Simulation summary

compound, symmetry, system, theory, remark, calculated energy band gap [eV], experiment
VMo2CrN4, "P-6m2, hexagonal", +3.6% shear strain between [11-20] and [0001], WC, -, 0.0, -
FeAs4, "C2/c, monoclinic", +1.5% biaxial strain in the (100) plane, PBE0, "doubtful: the step to a band edge, which was taken from another method's bands, may not hold here", 2.3, -
Y3AlO6, "Cm, monoclinic", -, PBE, -, 3.6, -
Hf3CN2, "P6_322, hexagonal", "+2.4% biaxial strain in the (0001) plane, other dimensions held", r²SCAN, -, 0.0, -
carborundum (SiC), "Pmma, orthorhombic", -, PBE, -, 0.0, SiC (6H): band gap 3.03 eV (indirect; same value listed for 0 K and room temperature)
Ga2SeS, "P-6m2, hexagonal", -, GW (G0W0 from PBE), -, 2.0, -
Sr2ScNbO6, "I4/m, tetragonal", -, HSE06, -, 4.5, -
antimony tritelluride (Sb2Te3), "C2/c, monoclinic", -, HSEsol, "doubtful: the run may have ended in a false, metastable or unconverged electronic or spin state", 0.0, Sb2Te3 (R-3m): band gap 0.28 eV
hafnium zirconate (HfZrO4), "I-4m2, tetragonal", -, AM05, -, 3.9, -
Sr2ZrSnO6, "P4/mbm, tetragonal", -, LDA, -, 2.9, -
HfTi3O8, "P2, monoclinic", +3% biaxial strain in the (001) plane, GFN1-xTB (tight binding), -, 1.9, -
BaNi2AsSb, I4mm, "+4.5% uniaxial strain along [001], other dimensions held", PBE, -, 0.0, -
SnHfSiO6, P2, "+3% uniaxial strain along [010], other dimensions held", HSE06@PBE, -, 5.2, -
anatase-type stannic oxide, -, -, HSE03, -, 3.3, "SnO2 (tetragonal, P42/mnm): band gap 3.54 eV (300 K)"
HfTiS2Se2, -, two-dimensional (2D) nanosheet, PBE, doubtful: the gap is so narrow that the bands may be crossed or inverted, 0.1, -
GeSi3, P-4m2, -, PBE0@PBE, -, 1.5, -
cubic lead titanium oxide, -, started as Pm-3m, PBEsol, -, 1.6, -
Al4P3As, "R3m, rhombohedral", -, PBEsol, -, 1.2, -
TaAlN2, P-3m1, -, PBEsol, -, 0.0, -
ZrSSe, P3m1, -, PBE+D3(BJ), -, 0.4, "ZrSSe (P-3m1): band gap 1.46 eV (single crystal, n-type, approximate)"
NaAg3Li4S4, "P-43m, cubic", -, SCAN, -, 1.5, -
Na2TaNbO6, R3, -, HSE06@PBE, -, 4.5, -
dolomite-type MgCdC2O6, -, -1% biaxial strain in the (0001) plane, HSE06@PBE, -, 5.4, -
WSeTe, -, "sheet, +4.5% biaxial strain in its plane", HSE06, -, 1.1, -
boron nitride (BN), "Fmm2, orthorhombic", +4.5% biaxial strain in the (010) plane, rev-vdW-DF2, -, 3.1, "unstrained BN (hexagonal, P63/mmc): band gap 6.0 eV"
TiCrCo2Sb2, R3m, -, PBEsol, -, 0.0, -
Pt2PdNiSi4, Pm, -0.75% biaxial strain in the (001) plane, PBEsol, -, 0.0, -
GeSnO4, P312, -, PBE0, -, 5.0, -
TaVP2, "Pmm2, orthorhombic", -, PBEsol, -, 0.0, -
AgInO3, "R3m, rhombohedral", -, PBEsol, -, 0.0, -
B6P, R-3m, -0.5% uniaxial strain along [0001], HSE06, -, 3.2, "unstrained B6P (rhombohedral, R-3m): band gap 3.4 eV (298 K, indirect)"
Ag5FCl4, "I4/mmm, tetragonal", on the lattice of Ag5FBr4, rev-vdW-DF2, -, 0.4, -